Calculated properties

With PBE+D3(BJ), we obtain for BiLaOSe2 (P4/nmm, no. 129) (at the lattice parameters of LaOBiS2) (remark: doubtful) an average ε_∞ of 20.37 and a n_∞ (orientational average) of 4.513.
With r²SCAN+D3(BJ), we obtain for 4H-stannic sulfide (-1.6% (0001) biaxial strain) an average ε_∞ of 7.065. As measured, unstrained SnS2 (P-3m1) has an electronic permittivity of 5.7 (along c).